First-principles data

| crystal | space group | functional | result | experiment |
|---|---|---|---|---|
| Ag$_{2}$HgSiSe$_{4}$ | Pmn2$_{1}$ | HSE | E$_{f}$ -0.4 eV atom⁻¹ | - |
| orthorhombic KMgCl$_{3}$ | - | r²SCAN | computed E$_{gap}$ 5.6 eV | - |
| Bi$_{2}$ClF$_{5}$ | P2$_{1}$/m | an optimally tuned hybrid (PBE-based) | tuned fraction of short-range exact exchange 36.6 %; Wannier spread Ω of the orbital used for tuning 1.32 Å² | - |
| Ag$_{2}$SnSeS$_{2}$ | Cmc2$_{1}$ | r2SCAN+rVV10 | net spin moment 0.0 μB per atom | - |
| Cr$_{2}$Te$_{3}$ | P-31c | r²SCAN | net spin moment 1.2 μB per atom | net moment 0.8 μB/atom (from magnetisation measurements) |
| Li$_{2}$CeN$_{2}$ | P-3m1 | HSE | computed E$_{gap}$ 2.7 eV | - |
| Mg$_{3}$ZnO$_{4}$ | Pm-3m | r²SCAN | E$_{f}$ -2.6 eV atom⁻¹ | - |
| (10-10) Ti$_{5}$P$_{3}$ surface | P6$_{3}$/mcm | r²SCAN | E$_{vac}$ − E$_{F}$ 4.3 eV | - |